Calculated properties

| compound | symmetry | case | functional | remark | result | expt. |
|---|---|---|---|---|---|---|
| inverse Heusler AlCuFe$_{2}$ | - | - | r2SCAN meta-GGA | - | formation energy -0.1 eV per atom | - |
| tetragonal Br$_{4}$PdPt | P4$_{1}$, #76 | - | HSE06+D3 | - | volume 25 A^3/atom | - |
| rhombohedral Rh$_{3}$SiY$_{2}$ | R$\bar{3}$m, #166 | - | r2SCAN meta-GGA | - | formation energy -1.0 eV per atom | - |
| triclinic F$_{6}$LaTl | P1, #1 | - | r2SCAN meta-GGA | - | formation energy -3.2 eV per atom | - |
| hexagonal PaPtSi | P6$_{3}$/mmc, #194 | - | r2SCAN meta-GGA | - | density 12.71 g/cm^3; crystal binding energy relative to isolated atoms 6.60 eV per atom; total density of states (TDOS) at E$_{F}$ 0.787 per eV per atom | - |
| BaFeSi2O6 | P4/m | - | r2SCAN+U | - | density 3.89 g/cm^3; energy relative to the most stable decomposition products 18 meV atom⁻¹ | - |
| trigonal As$_{2}$CaCd$_{2}$ | P$\bar{3}$m1, #164 | - | HSEsol | - | calculated direct band gap 0.97 eV; density 5.86 g/cm^3; energy relative to the most stable decomposition products -88 meV atom⁻¹ | density = 5.74 g/cm³ (CaAl2Si2 type, X-ray density, X-ray diffraction) |
| hexagonal AuBiK | P6$_{3}$/mmc, #194 | - | r2SCAN meta-GGA | - | total magnetic moment per atom 0.1 Bohr magnetons per atom | - |
| tetragonal BaCu$_{2}$Sb$_{2}$ | I4/mmm, #139 | - | r2SCAN+rVV10 | - | density 7.09 g/cm^3; crystal binding energy relative to isolated atoms 3.74 eV per atom; total density of states (TDOS) at E$_{F}$ 0.355 per eV per atom | - |
| monoclinic Fe$_{3}$Mo$_{2}$O$_{18}$V$_{3}$ | P2$_{1}$/m, #11 | - | r2SCAN meta-GGA | the magnetic order is undecided | maximum on-site magnetic moment 3.87 Bohr magnetons; μ_0M_s 0.00 T; E(lowest non-FM order) − E(FM) -11 meV per magnetic atom | - |
| orthorhombic Na$_{3}$S$_{4}$Ta | Cmc2$_{1}$, #36 | - | DFT (PBE) | - | density 3.28 g/cm^3; energy relative to the most stable decomposition products 23 meV atom⁻¹; crystal binding energy relative to isolated atoms 4.09 eV per atom | - |
| CoO(OH) | Pmn21 | no spin | r2SCAN+U | - | compression modulus 228 GPa | - |
| B2 AlPt | Pm$\bar{3}$m, #221 | - | r2SCAN meta-GGA | - | total magnetic moment per atom 0.0 Bohr magnetons per atom | - |
| trigonal Cl$_{6}$Eu$_{2}$Sr | P$\bar{3}$, #147 | - | r2SCAN+U, with Eu²⁺ and U = 5 eV | - | position of the lowest unoccupied 4f level (r2SCAN+U) 12.2 eV; highest filled 4f level in r2SCAN+U 1.7 eV | - |
| alpha-Mg$_{3}$Sb$_{2}$ | - | - | r2SCAN meta-GGA | - | calculated band-gap energy 0.6 eV | band gap = 0.82 eV (hexagonal) |
| beta-Mn2V2O7 | C2/m | - | r2SCAN+U | - | density 3.84 g/cm^3 | density = 3.8 g/cm³ (thortveitite type, X-ray) |
| Sm3AgC | Pm-3m | - | DFT (PBEsol) | - | energy to promote an f electron to empty band states (Hubbard-I limit) 4.7 eV | - |
| monoclinic AlLi$_{2}$NiO$_{4}$ | P2/m, #10 | - | r2SCAN+U | - | volume 8 A^3/atom | - |
| rhombohedral AgCl$_{2}$Cu | R3m, #160 | - | r2SCAN+rVV10 | - | total magnetic moment per atom 0.0 Bohr magnetons per atom | - |
| orthorhombic F$_{3}$Ni$_{2}$O | Amm2, #38 | - | HSE06 hybrid DFT | - | formation energy -2.0 eV per atom | - |
| tetragonal HgMg$_{2}$Se$_{5}$Zn$_{2}$ | I$\bar{4}$m2, #119 | - | r2SCAN+rVV10 | - | formation energy -0.9 eV per atom | - |
| orthorhombic SiSr | Pnma, #62 | - | r2SCAN meta-GGA | - | formation energy -0.5 eV per atom | SiSr (Cmcm): formation enthalpy = -103.4 kJ/mol, or -0.5358 eV/atom (powder, 298 K, Knudsen effusion mass spectrometry and weight loss) |
| tetragonal Cl$_{3}$Li$_{2}$Na | P4$_{2}$/mnm, #136 | compare: mixture | RPBE | - | GGA-RPBE energy gap 5.51 eV | - |
| monoclinic Cd$_{2}$IP$_{3}$ | C2/c, #15 | - | r2SCAN+rVV10 | - | volume 24 A^3/atom | Cd2IP3 (Cc): volume = 23.74 Å³/atom (diffraction) |
| tetragonal Cl$_{6}$Li$_{3}$Ti | P4/nmm, #129 | - | r2SCAN meta-GGA | - | density 2.32 g/cm^3; crystal binding energy relative to isolated atoms 3.67 eV per atom | - |
| monoclinic F$_{4}$Fe$_{2}$O | P2/m, #10 | - | r2SCAN+U | - | density 3.60 g/cm^3; energy relative to the most stable decomposition products 32 meV atom⁻¹ | - |
| trigonal Cu$_{3}$I$_{6}$Sb | P31m, #157 | - | r2SCAN meta-GGA | - | high-frequency dielectric constant ε$_{∞}$ (r2SCAN) 7.38 | - |
| BaPtSi | P-6m2 | - | DFT (PBE) | - | volume 26 A^3/atom | - |
| MgMnFe4O8 | C2/m | - | r2SCAN+U | - | formation energy -2.0 eV per atom | - |
| W4Si8N16Se3 | P-1 | - | r2SCAN+rVV10 | - | rigidity modulus 50 GPa; Young's modulus 124 GPa | - |
| HoNiIn | P-62m | - | r2SCAN meta-GGA | - | volume 20 A^3/atom | - |
| tetragonal SbTi$_{2}$ | I4/mmm, #139 | - | r2SCAN meta-GGA | - | formation energy -0.5 eV per atom | - |